Calculated properties

DFT (PBE) gives orthorhombic LiInSe2 a calculated smallest direct band-gap energy Eg,dir of 1.63 eV. Experimentally, it has a band gap of 2.85 eV.
hybrid DFT (HSE06) gives the potassium bismuth selenide KBiSe2 in C2/c a calculated smallest direct band-gap energy Eg,dir of 2.04 eV. When KBiSe2 (alloy, Fm-3m) is measured, the band gap is 0.84 eV (diffuse reflectance).